DFT results

r²SCAN gives Rb2ZnSiH6 (space group P63mc, #186) a volume of 20.6 Å³/atom.
r²SCAN gives KBaPt4 (space group F-43m, #216) a volume of 20.3 Å³/atom.
In the lab, MgWO4 (P2/c) shows a volume of 11.00 Å³/atom (diffraction). r²SCAN predicts that MgWO4 (space group C2/m, #12) has a volume of 13.4 Å³/atom.
r²SCAN predicts that TaAu2 (space group Immm, #71) has a volume of 17.1 Å³/atom.
r²SCAN predicts that Lu2Mg3Pb3 (space group P63/mcm, #193) has a volume of 26.6 Å³/atom.
r²SCAN+rVV10 gives KNa3Sr2Te2I4 (space group C2/m, #12) a volume of 36.1 Å³/atom.
r²SCAN+U+rVV10 predicts that CrOF3 (space group P41, #76) has a volume of 11.4 Å³/atom.
r²SCAN gives GeRuO4 (space group Cmmm, #65) a volume of 10.0 Å³/atom.
r²SCAN predicts that LiAgAu2Ti2O6 (space group C2/m) has a volume of 12.2 Å³/atom.
r²SCAN predicts that Na4Al3Ge3O14H (space group Cc, #9) (no spin) has a volume of 14.4 Å³/atom.
r²SCAN gives NiIr2 (space group Immm, #71) a volume of 13.0 Å³/atom.
r²SCAN gives Sr3Ta2O8 (space group C2/c, #15) a volume of 15.3 Å³/atom.
r²SCAN predicts that Li3Ta8Os3Ir5Sn5Ge3 (space group Pmm2) has a volume of 17.4 Å³/atom.
PBEsol predicts that TaWBC (space group Cmcm, #63) has a volume of 10.6 Å³/atom.
r²SCAN+rVV10 predicts that CdZnSnGeN4 (space group Pc, #7) has a volume of 13.2 Å³/atom.
r²SCAN gives Hf2In2N (space group R-3m, #166) a volume of 18.6 Å³/atom.